formula; symmetry; system; theory; remark; result; lab value
monoclinic CH7N7O4; Pc; (001) in-plane biaxial strain of -1%; r²SCAN+D4; doubtful; electron effective mass m* 6.38 m₀; -
NaAlS2; P-3m1; -; SevenNet-0+D3(BJ) (machine-learned potential); without LO-TO splitting; highest phonon wavenumber at q = 0 (without LO–TO splitting) 447 cm⁻¹; -
orthorhombic MoPt2 intermetallic; Immm; (010) in-plane biaxial strain of -1%; r²SCAN; -; "cell parameter a 2.729 angstrom; cell length b 3.997 angstrom; lattice constant c 8.224 angstrom; density ρ 18.00 g/cm^3; mean nearest-neighbour distance 2.706 angstrom; shortest Mo–neighbor distance in the first coordination shell 2.729 angstrom"; MoPt2 (Immm): a = 2.748, b = 3.915, c = 8.238 Å (diffraction, on the paper's own axes)
monoclinic Mo2Cr2C3 (molybdenum chromium carbide); C2/m; uniaxial strain ∥ [010]: +1.5%; LDA; -; density of states within about 0.2 eV of the Fermi energy 0.710 states/eV per atom; -
tetragonal Al4As3GaN2; I-4m2; cell parameters taken from InAl4N2As3; PBEsol; -; "C44 63.60 GPa; Voigt-Reuss-Hill Poisson ratio ν_VRH 0.263; polycrystalline longitudinal sound velocity 5.997 km s⁻¹; polycrystalline shear wave velocity 3.403 km s⁻¹; Debye temperature derived from elastic moduli 433.2 K"; -
tetragonal Ba6InAu intermetallic; I4/mmm; -; r²SCAN+rVV10; -; density of states within about 0.2 eV of the Fermi energy 0.950 states/eV per atom; -
orthorhombic nitrogen oxychloride; Pnma; at 4 gigapascals; HSE06+D3; -; volume 15.5 Å3/atom; -
trigonal Cl4Sb4Se3Te; P3m1; -; LDA+SOC; doubtful: it includes the strain energy of another functional's geometry; formation energy per atom -0.55 eV/atom; -
In4AlN4Sb; R3m; -; r²SCAN; -; "cell parameter a 3.380 angstrom; lattice constant c 53.44 angstrom; density ρ 6.256 g/cm^3; mean nearest-neighbour distance 2.146 angstrom; shortest Al–neighbor distance in the first coordination shell 1.859 angstrom; maximum first-shell bond length around aluminum 2.021 angstrom"; -
monoclinic ordered RhI2.5Br0.5; Cm; -; optPBE-vdW; -; electron effective mass m* 0.94 m₀; -
cubic Mo3Rh intermetallic; Pm-3n; -; PBEsol; -; volume 15.0 Å3/atom; -
trigonal AlAs2Ga2P; P3m1; -; MACE-MPA-0 (machine-learned potential); -; bulk modulus K 77 GPa; -
orthorhombic Ta3O8 (tantalum oxide); Pmma; +1.5% axial strain along [010] at fixed cross-section; LDA; -; density of states within about 0.4 eV of the Fermi energy 0.409 states/eV per atom; -
triclinic C12H4F4Br2O2; P-1; -; LDA; -; calculated electronic band gap 1.01 eV; -
Zr4ZnC2Bi; P-6m2; -2% biaxial strain in the (10-10) plane; r²SCAN; -; volume 17.5 Å3/atom; -
TaRh5; Cmmm; -0.5% biaxial strain in the (010) plane; PBEsol+DMFT; -; "highest long-lived on-site d-electron moment in the paramagnetic (PM) phase 0.089 Bohr magnetons; max. instantaneous d moment 1.282 Bohr magnetons; effective mass enhancement 1.171"; -